First-principles data

periclase (MgO) / optB88-vdW / Hill-averaged Poisson ratio 0.175 / polycrystalline longitudinal sound velocity 9.634 km/s / transverse wave speed cT in a polycrystalline solid 6.049 km/s / Debye temperature from elastic constants 931.2 K [measured: Poisson's ratio 0.18 (rock salt, 293 K), longitudinal speed of sound 9.68 km/s (periclase), transverse speed of sound 5.9974 km/s, Debye temperature 946 K (calorimetric, low-temperature limit)]
α-Sn in Fd-3m / DFT-LDA / Hill-averaged Poisson ratio 0.247 / empirical Vickers hardness estimate 4.191 GPa / polycrystalline longitudinal sound velocity 3.719 km/s / transverse wave speed cT in a polycrystalline solid 2.154 km/s / Debye temperature from elastic constants 222.0 K [measured: Debye temperature 210 K (gray); Sn (I41/amd): Poisson's ratio 0.33 (293 K, annealed), longitudinal speed of sound 3.32 km/s (298 K), transverse speed of sound 1.67 km/s (293 K, isotropic solid); Sn (phase not stated): Knoop hardness 7.1 kgf/mm² (polycrystal, 100 g load)]
cubic perovskite SrZrO3 / DFT (PBE) / Hill-averaged Poisson ratio 0.255 / polycrystalline longitudinal sound velocity 7.263 km/s / transverse wave speed cT in a polycrystalline solid 4.165 km/s / Debye temperature from elastic constants 564.1 K [measured: SrZrO3 (Pnma): Poisson's ratio 0.25]
AuCu3-type ScIn3 in Pm-3m / AM05 / Hill-averaged Poisson ratio 0.308 / polycrystalline longitudinal sound velocity 3.735 km/s / transverse wave speed cT in a polycrystalline solid 1.968 km/s / Debye temperature from elastic constants 233.3 K
Ir3Pt in Pm-3m / DFT (PBE) / Hill-averaged Poisson ratio 0.285 / polycrystalline longitudinal sound velocity 4.910 km/s / transverse wave speed cT in a polycrystalline solid 2.691 km/s / Debye temperature from elastic constants 364.1 K
Ca6BiPbN2 in Fm-3m / DFT (PBEsol) / Hill-averaged Poisson ratio 0.198 / polycrystalline longitudinal sound velocity 4.815 km/s / transverse wave speed cT in a polycrystalline solid 2.955 km/s / Debye temperature from elastic constants 342.3 K
B1 NaF / DFT (PBEsol) / Hill-averaged Poisson ratio 0.234 / polycrystalline longitudinal sound velocity 5.710 km/s / transverse wave speed cT in a polycrystalline solid 3.365 km/s / Debye temperature from elastic constants 477.9 K [measured: Poisson's ratio 0.24, longitudinal speed of sound 5.666 km/s (isotropic speed), transverse speed of sound 3.33 km/s (isotropic speed), Debye temperature 492 K (from elastic constants at 4.2 K)]
cubic perovskite RbZnF3 in Pm-3m / DFT (PBEsol) / Hill-averaged Poisson ratio 0.293 / polycrystalline longitudinal sound velocity 5.092 km/s / transverse wave speed cT in a polycrystalline solid 2.753 km/s / Debye temperature from elastic constants 381.0 K
cubic MnZrF6 in Fm-3m / DFT (PBE) / Hill-averaged Poisson ratio 0.343 / polycrystalline longitudinal sound velocity 5.825 km/s / transverse wave speed cT in a polycrystalline solid 2.850 km/s / Debye temperature from elastic constants 364.2 K
cubic perovskite CsCaBr3 in Pm-3m / DFT (PBE) / Hill-averaged Poisson ratio 0.270 / polycrystalline longitudinal sound velocity 3.077 km/s / transverse wave speed cT in a polycrystalline solid 1.728 km/s / Debye temperature from elastic constants 169.5 K
galena (PbS) in Fm-3m, starting from the halite prototype / r2SCAN meta-GGA / Hill-averaged Poisson ratio 0.267 / polycrystalline longitudinal sound velocity 3.743 km/s / transverse wave speed cT in a polycrystalline solid 2.112 km/s / Debye temperature from elastic constants 234.8 K [measured: Poisson's ratio 0.276 (isotropic average of measured elastic constants), longitudinal speed of sound 3.77 km/s (galena), transverse speed of sound 1910 m/s (NaCl type), Debye temperature 229 K (rock salt, 300 K)]
cubic BN / DFT (PBE) / Hill-averaged Poisson ratio 0.117 / empirical Vickers hardness estimate 57.62 GPa / polycrystalline longitudinal sound velocity 15.94 km/s / transverse wave speed cT in a polycrystalline solid 10.50 km/s / Debye temperature from elastic constants 1888 K [measured: Poisson's ratio 0.12 (cubic, polycrystal, 298 K), Vickers hardness 45 GPa (cubic, 298 K), longitudinal speed of sound 16420 m/s (zinc blende, average calculated from measured elastic moduli), transverse speed of sound 10780 m/s (zincblende, orientational average, from measured elastic moduli), Debye temperature 1730 K (cubic, zinc blende)]
cubic perovskite BaIrO3 / DFT (PBEsol) / Hill-averaged Poisson ratio 0.334 / polycrystalline longitudinal sound velocity 5.330 km/s / transverse wave speed cT in a polycrystalline solid 2.661 km/s / Debye temperature from elastic constants 378.8 K [measured: BaIrO3 (3C): Debye temperature 335 K (calorimetric, low-temperature specific heat)]
zinc-blende GaP / DFT (PBE) / Hill-averaged Poisson ratio 0.242 / empirical Vickers hardness estimate 7.411 GPa / polycrystalline longitudinal sound velocity 6.066 km/s / transverse wave speed cT in a polycrystalline solid 3.536 km/s / Debye temperature from elastic constants 421.3 K [measured: Poisson's ratio 0.305 (298 K), Knoop hardness 9 GPa, longitudinal speed of sound 6.32 km/s (298 K), transverse speed of sound 3.75 km/s, Debye temperature 450 K (zincblende)]
MgW2 in Fd-3m / DFT (PBE) / Hill-averaged Poisson ratio 0.329 / polycrystalline longitudinal sound velocity 4.597 km/s / transverse wave speed cT in a polycrystalline solid 2.320 km/s / Debye temperature from elastic constants 293.9 K
CsI in Pm-3m, at the lattice parameters of TlI / DFT-LDA / Hill-averaged Poisson ratio 0.310 / polycrystalline longitudinal sound velocity 3.549 km/s / transverse wave speed cT in a polycrystalline solid 1.863 km/s / Debye temperature from elastic constants 192.1 K [measured: unstrained CsI (CsCl structure, Pm-3m): longitudinal speed of sound 2.212 km/s (polycrystal, derived from elastic constants and density, VRH average); unstrained CsI (CsCl type, Pm-3m): transverse speed of sound 1.276 km/s (286 K, Hill average from single-crystal constants, ultrasonic pulse), Debye temperature 116.4 K (286 K, from elastic constants, Hill average from single-crystal constants, ultrasonic pulse); unstrained CsI (cubic, Pm-3m): Poisson's ratio 0.27 (polycrystal, 293 K)]
cubic perovskite CsCdBr3 / DFT (PBEsol) / Hill-averaged Poisson ratio 0.301 / polycrystalline longitudinal sound velocity 3.130 km/s / transverse wave speed cT in a polycrystalline solid 1.669 km/s / Debye temperature from elastic constants 173.3 K
GdAuSn in F-43m / DFT (PBEsol) / Hill-averaged Poisson ratio 0.296 / polycrystalline longitudinal sound velocity 3.675 km/s / transverse wave speed cT in a polycrystalline solid 1.977 km/s / Debye temperature from elastic constants 225.1 K
cubic SrTiO3 / DFT (PBE) / Hill-averaged Poisson ratio 0.237 / polycrystalline longitudinal sound velocity 7.963 km/s / transverse wave speed cT in a polycrystalline solid 4.674 km/s / Debye temperature from elastic constants 668.9 K [measured: Poisson's ratio 0.23, longitudinal speed of sound 8.029 km/s (perovskite, cubic, 298 K, Hill average of single-crystal constants, ultrasonic pulse), transverse speed of sound 4.77 km/s (perovskite, isotropic aggregate value), Debye temperature 689.6 K (perovskite, 298 K, from elastic constants, from room-temperature elastic constants)]
ZrPtSn in F-43m / DFT (PBEsol) / Hill-averaged Poisson ratio 0.299 / polycrystalline longitudinal sound velocity 4.770 km/s / transverse wave speed cT in a polycrystalline solid 2.555 km/s / Debye temperature from elastic constants 306.9 K
TiSiO4 in F-43m, on the lattice of ZrSiO4 / DFT (PBE) / Hill-averaged Poisson ratio 0.280 / polycrystalline longitudinal sound velocity 7.964 km/s / transverse wave speed cT in a polycrystalline solid 4.402 km/s / Debye temperature from elastic constants 507.2 K
C15 ScAl2 / DFT (PBE) / Hill-averaged Poisson ratio 0.190 / polycrystalline longitudinal sound velocity 7.743 km/s / transverse wave speed cT in a polycrystalline solid 4.792 km/s / Debye temperature from elastic constants 598.2 K
zinc-blende GaBi / DFT-LDA / Hill-averaged Poisson ratio 0.274 / polycrystalline longitudinal sound velocity 3.233 km/s / transverse wave speed cT in a polycrystalline solid 1.804 km/s / Debye temperature from elastic constants 191.2 K
zinc-blende HfC in F-43m / LAK / Hill-averaged Poisson ratio 0.360 [measured: HfC (rock salt, Fm-3m): Poisson's ratio 0.17]
fluorite-type SnO2 / DFT (PBE) / Hill-averaged Poisson ratio 0.367 [measured: SnO2 (P42/mnm): Poisson's ratio 0.29 (298 K)]
Na2NiF6 in Fm-3m / DFT (PBE) / Hill-averaged Poisson ratio 0.290 / polycrystalline longitudinal sound velocity 3.829 km/s / transverse wave speed cT in a polycrystalline solid 2.082 km/s / Debye temperature from elastic constants 296.9 K
Zr3NbN4 in Pm-3m / DFT (PBE) / Hill-averaged Poisson ratio 0.263 / polycrystalline longitudinal sound velocity 7.858 km/s / transverse wave speed cT in a polycrystalline solid 4.458 km/s / Debye temperature from elastic constants 648.4 K
SnSi7 in P-43m / DFT (PBE) / Hill-averaged Poisson ratio 0.223 / empirical Vickers hardness estimate 8.065 GPa / polycrystalline longitudinal sound velocity 7.112 km/s / transverse wave speed cT in a polycrystalline solid 4.248 km/s / Debye temperature from elastic constants 498.7 K
zinc-blende CdS / PW91 / Hill-averaged Poisson ratio 0.361 / polycrystalline longitudinal sound velocity 4.130 km/s / transverse wave speed cT in a polycrystalline solid 1.927 km/s / Debye temperature from elastic constants 217.7 K [measured: CdS (P63mc): longitudinal speed of sound 4.5 km/s (300 K), transverse speed of sound 1.8 km/s (300 K); CdS (hexagonal, P63mc): Poisson's ratio 0.38 (293 K, polycrystal average from single-crystal data); CdS (wurtzite, P63mc): Debye temperature 220 K]
RhCu in Pmma / DFT (PBE) / Hill-averaged Poisson ratio 0.353 / polycrystalline longitudinal sound velocity 4.977 km/s / transverse wave speed cT in a polycrystalline solid 2.372 km/s / Debye temperature from elastic constants 335.4 K
NbN in Fm-3m, at the lattice parameters of ZrN / optB88-vdW / Hill-averaged Poisson ratio 0.291 / polycrystalline longitudinal sound velocity 6.384 km/s / transverse wave speed cT in a polycrystalline solid 3.464 km/s / Debye temperature from elastic constants 498.9 K [measured: unstrained NbN (Fm-3m): Poisson's ratio 0.26 (sound velocity), Debye temperature 363 K (calorimetric, heat capacity); unstrained NbN (hexagonal epsilon-NbN, P63/mmc): longitudinal speed of sound 8.77 km/s (ceramic, 300 K, ultrasonic interferometry), transverse speed of sound 4.91 km/s (ceramic, 300 K, ultrasonic interferometry)]
fcc Au / r2SCAN meta-GGA / Hill-averaged Poisson ratio 0.440 / polycrystalline longitudinal sound velocity 3.115 km/s / transverse wave speed cT in a polycrystalline solid 1.019 km/s / Debye temperature from elastic constants 132.8 K [measured: Poisson's ratio 0.42, longitudinal speed of sound 3240 m/s, or 3.24 km/s (293 K, hard-drawn), transverse speed of sound 1200 m/s, or 1.2 km/s (293 K, hard drawn), Debye temperature 170 K (3-layer polytype, calorimetric, Debye curve fitted where Cm = half of 3R)]